Computed values

With DFT (r2SCAN), we obtain for kotulskite (PdTe) (+0.5% biaxial strain parallel to (0001)) a lattice constant a of 4.205 Å, a lattice constant c of 5.706 Å, a density of 8.895 g/cm³, a mean distance to the nearest neighbour of 2.816 Å, a shortest distance from Pd to its first shell of neighbours of 2.816 Å and a longest distance from Pd to its first shell of neighbours of 2.853 Å. In the lab, unstrained PdTe (NiAs type, P63/mmc) shows a = 4.152, c = 5.67 Å. In the lab, unstrained PdTe (kotulskite, nickeline type, P63/mmc) shows a density of 9.18 g/cm³. With DFT (PBEsol), we obtain for RbHgScF6 (P312) a static dielectric constant of 8.0. Calculations on MgAl2GeN4 (I-42m) (+1.5% biaxial strain parallel to (100)) with DFT (r2SCAN) yield a computed band gap of 3.75 eV. With PBEsol+D3(BJ), we obtain for Zn3Ga3SbAs2S3 (Cm) (remark: doubtful: it includes the strain energy of another functional's geometry) a formation energy of -0.46 eV per atom. With DFT (r2SCAN), we obtain for La2YCd3 (P-3m1) a density of states within about 0.4 eV of the Fermi level of 0.985 states/eV per atom and an energy of mixing from LaCd and YCd in the Pm-3m structure of 17.12 meV/atom. With DFT (PBEsol), we obtain for RhPdZn2 (P4/mmm) a density of states within about 0.2 eV of the Fermi level of 0.236 states/eV per atom, a shear modulus (Hill average) of 78.39 GPa, a Young's modulus (Hill average) of 206.2 GPa, an elastic constant C11 of 303.6 GPa, an elastic constant C12 of 100.9 GPa and an elastic constant C13 of 155.1 GPa. Calculations on CsScCdBr6 (P312) with DFT (r2SCAN) yield a volume of 39.2 Å³ per atom. Calculations on HgZn3STe3 (P3m1) (+0.8% biaxial strain parallel to (10-10)) with Stillinger-Weber (force field) yield a volume of 27.3 Å³ per atom. Calculations on Cu2CdTiS2Te2 (Fmm2) (at 2 GPa) with HSE12s yield a computed smallest direct gap of 1.198 eV. With DFT (LDA), we obtain for Cu2ThSb2 (P-3m1) a bulk modulus of 93 GPa. Calculations on BeHg2Zn2Te5 (R3m) with HISS yield a computed smallest direct gap of 1.279 eV and a hole mass (harmonic mean over directions) of 0.234 m_e. With hybrid DFT (HSE06), we obtain for AgF2 (P21/c) (-0.5% biaxial strain parallel to (001)) a computed band gap of 0.00 eV. As measured, unstrained AgF2 (alpha-AgF2, Pbca) has a band gap of 2.2 eV (ceramic, spectroscopic ellipsometry). With r²SCAN+rVV10, we obtain for InSb (P4/nmm) (on the lattice of InBi) (remark: doubtful) a density of states within about 0.2 eV of the Fermi level of 0.300 states/eV per atom and a mean Fermi velocity of 4.657 10⁵ m/s. With DFT (PBEsol), we obtain for MoNAs (C2/m) a volume of 13.5 Å³ per atom. With PET-OMAD-S (machine-learned potential), we obtain for MgAl2Se4 (I-42m) an elastic constant C44 of 20.21 GPa and a Poisson's ratio (Hill average) of 0.293. Calculations on NbMoPt4 (Pmmm) with optB86b-vdW (remark: doubtful: it includes the strain energy of another functional's geometry) yield a formation energy of -0.56 eV per atom.